Computed values

Formula  Space group  Functional  Remark  Result  lab value
MoFeAl6  C2/m  EAM (force field)  doubtful: it relaxed to a cell whose proportions differ from the given one's by over 8%  V/N 16.3 Å3/atom  -
Cd2Zn6S5Se3  P3m1  MACE-MPA-0 (machine-learned potential)  -  lowest Γ-point phonon frequency excluding acoustic modes (imaginary reported as negative) 18.63 1/cm  -
AuGaSeTe  P4/mmm  MACE-MPA-0 (machine-learned potential)  -  formation energy from the elements -0.18 eV/atom  -
CsCl-type CsI  Pm-3m  PBE  -  elastic stiffness constant C44 4.04 GPa; isotropic Poisson ratio (VRH) 0.266; longitudinal wave velocity of the polycrystalline aggregate 2.013 km s⁻¹; transverse sound velocity v_t of the polycrystalline aggregate 1.136 km s⁻¹; θ_D^el 101.5 K  C44 = 6.28 GPa (single crystal, 300 K), Poisson's ratio = 0.255 (CsCl type, 286 K, Hill average from single-crystal constants, ultrasonic pulse), longitudinal speed of sound = 2.225 km/s (CsCl type, 286 K, Hill average from single-crystal constants, ultrasonic pulse), transverse speed of sound = 1.267 km/s (CsCl structure, polycrystal, derived from elastic constants and density, VRH average), Debye temperature = 101 K (calorimetric, approximate high-temperature limit)